Computed values

compound & space group & case & theory & remark & result & lab value \\
\hline
β-GaS & - & - & G0W0 with the Wannier-Mott model (from r²SCAN) & with the binding by the Wannier-Mott model & lowest direct excitonic transition energy from G₀W₀ and the Bethe–Salpeter equation 3.00 eV & - \\
Ag2MgSnS4 & I-42m & - & r²SCAN+rVV10 & - & bulk modulus B_0 60 GPa & - \\
NaBiF6 & R-3 & - & r²SCAN+rVV10 & - & bulk modulus B_0 19 GPa & - \\
Ge1 Mn2 & Pnma & - & DFT-r2SCAN & - & net magnetic moment μ 0.00 μB/atom & - \\
Ir2 O1 Sc6 & P21/c & - & DFT-r2SCAN & - & Wulff shape elongation 1.05; degree of flatness of the equilibrium particle shape 1.019; relative area of the most exposed facet family in the Wulff construction 17 %; Wulff-shape surface energy Σγ_hkl A_hkl/ΣA_hkl 1.43 J/m²; formation energy of a 5 nm nanoparticle -1.087 eV/atom; degree of sphericity of the equilibrium crystal habit 0.96 & - \\
trirutile Cr2WO6 & - & face: (0 0 1) & a learned potential, on slabs that it relaxed and DFT didn't & - & area-weighted surface energy of the Wulff shape (MLIP-relaxed slabs, no DFT relaxation) 1.65 J/m²; area fraction of the dominant facet family in the Wulff shape (MLIP-relaxed slabs, no DFT relaxation) 37 %; Wulff shape flatness (MLIP-relaxed slabs, no DFT relaxation) 1; equilibrium morphology elongation (slabs optimised with an ML potential, not with DFT) 1.27; equilibrium morphology sphericity (slabs optimised by ML potential, not by DFT) 0.94; area fraction of {001} facets in the Wulff shape (MLIP-relaxed slabs, no DFT relaxation) 5 % & - \\
Hf2Zr3N4 & C2/m & - & DFT-r2SCAN & - & net magnetic moment μ 0.00 μB/atom & - \\
KCaBiCl6 & P-31c & - & a learned potential, harmonic, on a structure that the potential relaxed and DFT didn't & - & wavenumber of the lowest-lying q = 0 optical phonon computed with an ML potential (negative for an unstable mode) 32 cm^-1; highest Γ-point phonon frequency without LO-TO splitting (machine-learning potential) 286 cm^-1; lowest phonon frequency at cell-doubling wavevectors from a machine-learning potential (negative if imaginary) 16 cm^-1; most negative phonon frequency (MLIP, 0 if no imaginary modes) 0 cm^-1; upper limit of the phonon spectrum predicted by an ML potential 289 cm^-1; MLIP-predicted mean phonon wavenumber 138 cm^-1 & - \\
In12 O28 Rh1 V3 & P1 & - & r²SCANh & - & formation enthalpy -1.86 eV/atom & - \\
calcite-type NiCO3 & - & - & DFT-r2SCAN & - & cell volume per atom 8.9 Å³ per atom & volume = 9.05 Å³/atom (diffraction) \\
Mg1 O5 Te2 & Pbcn & - & G0W0 from r²SCAN (with r²SCAN's spin-orbit coupling added) & - & theoretical smallest direct gap from G0W0 with spin-orbit coupling 4.04 eV; theoretical energy of the minimum direct gap above E_g in G₀W₀ with SO coupling 0.00 eV & - \\
stibnite Sb2S3 & Pnma & - & r²SCAN+rVV10 & - & volumetric mass density 4.56 g/cm^3; energy relative to competing phases -69 meV/atom; atomisation energy per atom 3.26 eV/atom & density = 4.6276 g/cm³ (stibnite, X-ray), cohesive energy = 3.12 eV per atom (heats of formation) \\
N2 U1 Zr1 & R-3m & - & DFT-r2SCAN & - & bulk modulus B_0 230 GPa & - \\
Hf1 Pt3 & Pmmn & (001)-oriented surface & DFT-r2SCAN & - & surface formation energy 1.79 J/m² & - \\
Al1 O4 Ru1 & P21/c & F_{i} & DFT-r2SCAN & - & difference in total cell magnetic moment (with minus without one interstitial F atom) 1 μB & - \\
MnZrO3 & R-3 & ion: O, by: vacancy, directions: 3 & a learned potential (on structures that it relaxed and DFT didn't) & - & E_m(V_O) for 3D percolation (MLIP) 0.92 eV & - \\
ZrTiN & Pmmn & (101) surface & DFT-r2SCAN & - & WF 2.89 eV & - \\
Pd2Te & Pnma & interstitial Cl & DFT-r2SCAN & - & partial atomic volume of a single added Cl atom 22.2 Å^3; difference in total cell magnetic moment (with minus without one interstitial Cl atom) 0.00 μB & - \\
C3 In2 Zr5 & R-3m & (01-18)-oriented surface & DFT-r2SCAN & - & surface formation energy 1.94 J/m² & - \\
Ti2WSi2 & P4/mbm & (221) surface & DFT-PBEsol & - & surface formation energy 2.54 J/m² & - \\
Al1 B2 Ti2 & P-6m2 & - & DFT-r2SCAN & - & volumetric mass density 3.99 g/cm^3; energy relative to competing phases 17 meV/atom; atomisation energy per atom 5.90 eV/atom; total DOS at the Fermi energy 0.30 per eV per atom & - \\
Cu1 Sn2 Y3 & Pnma & - & r²SCAN+rVV10 & - & formation enthalpy -0.75 eV/atom & - \\
Bi3 Ca3 Pd2 & Cmcm & (001)-oriented surface & r²SCAN+rVV10 & - & WF 4.51 eV & - \\
Co5 In2 Tc1 & I4/mmm & - & DFT-r2SCAN & - & net magnetic moment μ 1.19 μB/atom & - \\